Calculated properties

r²SCAN run on MgHg₄SeTe₄ (R3m, rhombohedral) finished: ρ_calc = 6.950 g/cm^3, average nearest-neighbor distance ⟨d_NN⟩ = 2.767 Å, lattice parameter a = 4.588 Å, cell length c = 55.68 Å, mean distance between the magnesium site and the 4 closest atoms = 2.739 Å
TM run on TaTi2InB (P4/mmm) finished: formation energy per atom = -0.32 eV per atom
r2SCAN+D3(BJ) run on carbon dioxide (Pnma, orthorhombic) finished: cell length c = 3.651 Å, ρ_calc = 1.738 g/cm^3, average nearest-neighbor distance ⟨d_NN⟩ = 1.160 Å, shortest O nearest-neighbour distance = 1.160 Å, distance from oxygen to the furthest atom in its first coordination sphere = 1.161 Å [lab value: CO2 (dry ice, Pa-3): density 1560 kg/m³]
SevenNet-l3i5 (machine-learned potential) run on Ta₂Si₃C₅ (P3m1, trigonal), -2.25% [0001] uniaxial strain (remark: without LO-TO splitting) finished: top zone-centre optical mode = 874 cm^-1
PBEsol run on La₃Y₃InGa₂Ge₃ (C2, monoclinic), +3% equibiaxial strain in (001) finished: minimum optical phonon frequency ω_min at the Γ point (imaginary modes negative) = 62.90 cm^-1
PET-OMat-S (machine-learned potential) run on titanium carbide (P6/mmm, hexagonal) finished: V/N = 10.6 A^3/atom [lab value: TiC (Fm-3m): volume 10.13 Å³/atom (diffraction)]
vdW-DF3-opt2 run on Rb₂TeF₄Br₂ (I4/mmm, tetragonal) finished: V/N = 27.3 A^3/atom
PBEsol run on C54 titanium disilicide (Fddd, orthorhombic), +2% equibiaxial strain in (010) finished: V/N = 14.3 A^3/atom [lab value: unstrained TiSi2 (Fddd): volume 14.14 Å³/atom (diffraction)]
MACE-MPA-0+D3(BJ) (machine-learned potential) run on K₂CuIrH₆ (P-3m1, trigonal), (0001) plane strained biaxially by +1%, remaining dimensions unchanged (remark: without LO-TO splitting) finished: top zone-centre optical mode = 1896 cm^-1
mBEEF run on V2CoSi2 (Immm) (remark: doubtful: it includes the strain energy of another functional's geometry) finished: formation energy per atom = -0.43 eV per atom
HISS+SOC run on ZnN₆ (C2, monoclinic) finished: computed band-gap energy = 5.96 eV
PBEsol run on Zn5Si (P-62m) finished: V/N = 14.6 A^3/atom
PBEsol run on titanium(IV) nitride (C2/m, monoclinic) (remark: without LO-TO splitting) finished: top zone-centre optical mode = 768 cm^-1
r²SCAN run on Ba₃Sc₂ZrO₉ (P-3m1, trigonal), +3% equibiaxial strain in (11-20) finished: minimum optical phonon frequency ω_min at the Γ point (imaginary modes negative) = 71.81 cm^-1
PBEsol run on powellite (calcium molybdate), +1% equibiaxial strain in (001) finished: V/N = 12.9 A^3/atom [lab value: unstrained CaMoO4 (I41/a): volume 12.99 Å³/atom (298 K, diffraction)]
PBEsol run on Rh₂CuAl (P4mm, tetragonal) (remark: without LO-TO splitting) finished: top zone-centre optical mode = 323 cm^-1